DD-r2SCANH with spin-orbit coupling predicts that LaAlO$_3$ (Imma, #74) has a calculated band gap of 6.06 eV. In experiments on LaAlO3 (R-3c), the band gap is 5.6 eV (single crystal, optical measurement).
DFT-r2SCAN predicts that cubic Y$_2$O$_3$ (Ia$\bar{3}$, #206) (temperature: 300) has a LTC in the direction of easiest heat flow at 300 K from the phonon Boltzmann equation at the r2SCAN level of 13.24 W/m·K, an isotopically pure average lattice thermal conductivity at 300 K (r2SCAN, BTE) of 13.32 W/m·K, a τ$_{4ph}$⁻¹/τ$_{tot}$⁻¹ for heat-carrying modes (r2SCAN-BTE, T = 300 K) of 2 % and a r2SCAN BTE mean free path Λ$_{50}$ at 50% thermal conductivity accumulation at 300 K of 129.5 nm.